DFT results

With GGA-PBE, we obtain for mercury(II) telluride (HgTe) (space group No. 154) (-1% (0001) biaxial strain) a volume of 33.5 Å³/atom. When unstrained HgTe (F-43m) is measured, the volume is 33.85 Å³/atom (diffraction).
Calculations on PdPtTe$_2$ (space group No. 164) (at a pressure of 2 GPa) with revPBE yield a volume of 22.7 Å³/atom.